First-principles data

Crystal	Space group	Case	measured	Method	Remark	Result
NaCrSi3O8	Pc	-	-	PBE+U	-	highest spin moment of any atom 2.880 Bohr magnetons
CoZnO$_3$	R-3, #148	+1% uniaxial deformation along [0001]	-	PW91	-	highest spin moment of any atom 0.659 Bohr magnetons
Co$_3$Mn$_4$O$_6$F$_6$	I-43m, #217	-	-	DFT-r2SCAN	-	highest spin moment of any atom 4.200 Bohr magnetons
silver chromium disulfide	R3m, #160	-2% uniaxial deformation along [0001]	AgCrS2 (R3m): ordered moment = 2.66 μB (for Cr, at 1.5 K, by neutron diffraction, on a powder)	DFT-PBE	-	highest spin moment of any atom 2.722 Bohr magnetons; energy difference ΔE with respect to the unstrained lattice 2.828 meV/atom; σ$_{uniaxial}$ (tensile > 0) -2.369 GPa
Ni$_2$B$_2$O$_5$	P-1, #2	-	-	PBE+U	-	highest spin moment of any atom 1.810 Bohr magnetons
Ba$_2$HfMnO$_6$	P4/mmm, #123	-	-	DFT-PBE	not the ground state	highest spin moment of any atom 2.803 Bohr magnetons
barium manganate(V)	R-3m, #166	-	-	WC	-	highest spin moment of any atom 1.546 Bohr magnetons
TiV$_3$O$_8$	Cmmm, #65	-	-	HSE03	-	highest spin moment of any atom 0.823 Bohr magnetons
rutile-type iron(II) fluoride	-	-	ordered moment = 4.05 μB (rutile, powder, for Fe, neutron diffraction)	DFT-PBE	-	highest spin moment of any atom 3.591 Bohr magnetons
cadmium chromite	Fd-3m, #227	lattice fixed to that of CoCr$_2$O$_4$	-	DFT (LDA)	-	highest spin moment of any atom 2.949 Bohr magnetons
Li$_2$CoMn$_3$O$_8$	R3m, #160	(0001) biaxial strain, ε = -0.5%	-	BLYP+U	-	highest spin moment of any atom 2.960 Bohr magnetons
Sr$_2$SnMnO$_6$	P-3m1, #164	-	-	mBJ	not the ground state	highest spin moment of any atom 2.701 Bohr magnetons
MnCoGeO4	C2/m	-	-	PBE+U	-	highest spin moment of any atom 4.590 Bohr magnetons
BaFeF$_4$	Cmc2$_1$, #36	FM state	BaFeF4 (Cmc21): ordered moment = 4.1 μB (for Fe, 4.2 K)	PBE+rVV10L+U	-	highest spin moment of any atom 3.808 Bohr magnetons
NbMoO$_5$	Amm2, #38	(010) biaxial strain, ε = +2%	-	DFT-PBE	doubtful	highest spin moment of any atom 0.001 Bohr magnetons
HfMoV$_2$O$_8$	P2, #3	-	-	HSE03	-	highest spin moment of any atom 1.452 Bohr magnetons